Simulation summary

Q: What does optB88-vdW give for CeNi2Al3 [P6/mmm]?
A: The spin moment of Ce is 0.00 μB.

Task: estimate the r2SCAN+D4 result for CeIr2 [Fd-3m].
Answer: spin moment of Ce 0.32 μB

Task: estimate the r2SCANh result for CsCeCdSe3 [Cmcm].
Answer: spin moment of Ce 1.02 μB

Task: estimate the r2SCANh result for B1 CeS.
Answer: spin moment of Ce 1.04 μB
As measured, it has an ordered moment of 0.57 μB (for Ce).